formula	symmetry	system	functional	remark	calculated direct gap Eg,dir [eV]	measured
orthorhombic Al3PAs2	Imm2, orthorhombic	at 1.5 GPa	B3LYP	-	3.069	-
tetragonal Pb2SrZr3O9	P4/mmm, tetragonal	on the lattice of Ba2SrZr3O9	PBEsol	-	2.595	-
hexagonal LiBr	P63/mmc, hexagonal	-2% biaxial strain in the (10-10) plane	PBE	-	5.025	unstrained LiBr (Fm-3m): band gap 7.6 eV
trigonal Pb3S2Se	P-3m1, trigonal	-	PBEsol	-	0.177	-
hexagonal TiSiO4	P-6m2, hexagonal	-	HSE06	-	5.848	-
Sc2GeSb2Se7	P-3m1	+0.75% biaxial strain in the (0001) plane	HSE06	-	0.769	-
trigonal MgBrI	P3m1, trigonal	-1.6% uniaxial strain along [11-20]	HSE06@PBE	-	4.112	-
Cu2GaAlO4	P-3m1	-	GW (G0W0@PBE)	-	3.288	-
tetragonal In2GaAlN4	I-4, tetragonal	+3% shear strain between [100] and [001]	PBE+D3(BJ)	-	0.877	-
trigonal WMoSe3Te	P3m1, trigonal	-4.5% uniaxial strain along [1-100]	GW (G0W0@LDA)	doubtful	1.460	-
CuPt-ordered Ga2PAs	R3m	-	LDA	-	0.919	GaP0.5As0.5 (alloy, F-43m): smallest direct gap 2.04 eV (polycrystal, 1e+17 carriers per cm³, 300 K, electroreflectance)
CaH2O2	P-3m1	+1.5% biaxial strain in the (0001) plane	HSE06	-	5.810	-
orthorhombic Al3As2Sb	Imm2, orthorhombic	+1.6% uniaxial strain along [100]	PBE	-	1.152	-
HfZrO4	P21/c	-	HSE06@PBE	-	5.691	-
Mo2S3Te	-	two-dimensional crystal, -1.5% biaxial strain in its plane	HSE06@PBE	-	2.087	-
monoclinic Sr2HfZrN4	C2/m, monoclinic	+4.5% uniaxial strain along [100]	HSE06@PBE	-	1.501	-
orthorhombic SnGeO4	Pmn21, orthorhombic	-1% biaxial strain in the (010) plane	HSE06@PBE	-	2.481	-
Mg2ZnO3	C2/m	-	PBEsol	-	2.969	-
InAlSb2	Pmn21	-	PBE	-	0.160	-
HfTiO4	P4/mmm	-	PBE	-	1.431	-
cubic PbHfO3	Pm-3m, cubic	at 5 GPa	PBE	-	2.450	PbHfO3 (perovskite, Pbam) at ambient pressure: band gap 3.4 eV (optical measurement)
tetragonal CaAl2ZrO6	P4/mmm, tetragonal	on the lattice of PbAl2ZrO6	PBEsol	-	2.387	-
cubic ZnCd3Te4	P-43m, cubic	-	WC	-	0.822	-
tetragonal RbCuO	I4/mmm, tetragonal	-	HSE06+D3(BJ)	-	2.842	-